## hcp Hf in P6₃/mmc, No. 194, under 1.5 GPa pressure
DFT (r2SCAN) results
volume per atom: 22 Å3/atom
observed: Hf (P63/mmc) at ambient pressure: volume 22.35 Å³/atom (diffraction)

## ordered Ga₀.₂Al₀.₈P in Cm, No. 8, biaxial ε∥ = +2%, (001) plane
GFN1-xTB (tight binding) results
volume per atom: 22 Å3/atom

## Ti₄MoN₅ in R3̄m, No. 166, +3% [0001] uniaxial strain, lateral dimensions fixed
PET-OMAD-S (machine-learned potential) results
E(ε) − E(0): 10.20 meV atom⁻¹
uniaxial stress (tension positive): 11.52 GPa

## BN in P6₃/mmc, No. 194
PBE0 results
computed minimum direct energy gap: 5.676 eV
observed: BN (hexagonal (h-BN), P63/mmc): smallest direct gap 6.45 eV (film, doped, 300 K, photocurrent excitation spectroscopy)

## MoSeTe in P2₁/m, No. 11
PBE+D3(BJ) results
volume per atom: 22 Å3/atom

## Nb₂O₅ in Cm, No. 8
DFT (r2SCAN) results
D_calc: 4.915 g/cm^3
unit-cell parameter a: 12.69 angstrom
lattice parameter b: 7.002 angstrom
lattice parameter c: 7.159 angstrom
angle β between the conventional lattice vectors a and c: 122.1 °
average distance from the Nb site to its first coordination shell: 2.020 angstrom
observed: Nb2O5 (phase not stated): density 4.47 g/cm³

## BaHfTi2O7 in Imma
DFT-PBEsol results
remark: doubtful: the result may have an error that comes from the set-up or the analysis
hole effective mass (harmonic mean over directions): 0.672 m0

## PbGe₃Si₂N₈ in Pm, No. 6
PW91 results
computed minimum direct energy gap: 1.271 eV

## NbSnS₃Se in P3m1, No. 156
optB88-vdW results
mean density of states in a window of roughly ±0.2 eV centred on EF: 0.423 states/eV per atom

## WNi₂Al in Fm3̄m, No. 225, under 12 GPa pressure
DFT-PBE results
volume per atom: 12 Å3/atom

## CsLaHf₂Se₆ in P6̄m2, No. 187
DFT-PBE results
computed band-gap energy: 0.0 eV

## LaIn₃ in Pm3̄m, No. 221
CHGNet 0.3.0 (machine-learned potential) results
remark: without LO-TO splitting
highest-frequency Γ mode without LO–TO splitting: 71 1/cm